PBE0-1/3 predicts that a Ce-for-La substitution in monoclinic lanthanum tantalate in #14 (substitution level 1/4) (remark: doubtful) has a calculated largest gap near EF of 4.226 eV.

GGA-PBEsol predicts that the neutral Te vacancy in lanthanum copper oxytelluride (LaCuOTe) in #129 (supercell size: 32 atoms) has a calculated largest gap near EF of 0.981 eV and a calculated energy gap between occupied and unoccupied states of 0.981 eV. Experiment gives undoped LaCuOTe (ZrCuSiAs type, P4/nmm) a band gap of 2.3 eV (direct).

HSE predicts that a P-for-Te substitution (site 3 of 4) in GeBi4Te7 in #164 (substitution level 1/21) has a calculated largest gap near EF of 0.684 eV and a calculated energy gap between occupied and unoccupied states of 0.000 eV. Experimentally, undoped GeBi4Te7 (P-3m1) has a band gap of 0.21 eV (powder, temperature dependence of resistivity in the intrinsic region).

HSE gives a K-for-Cs substitution in cesium lithium cadmium telluride CsLiCdTe2 in #119 (substitution level 1/9) a calculated largest gap near EF of 2.352 eV and a calculated energy gap between occupied and unoccupied states of 2.352 eV.